Computed values

PET-OMAD-S (machine-learned potential) predicts that indium(III) phosphate (space group I4_1/amd) has an average volume per atom of 11 A^3/atom. Measurements on InPO4 (Cmcm) find a volume of 11.75 Å³/atom (diffraction).

r²SCAN gives Ta2WReP4 (space group P-6m2) a resistivity ρ at 300 K of 28 μΩ·cm.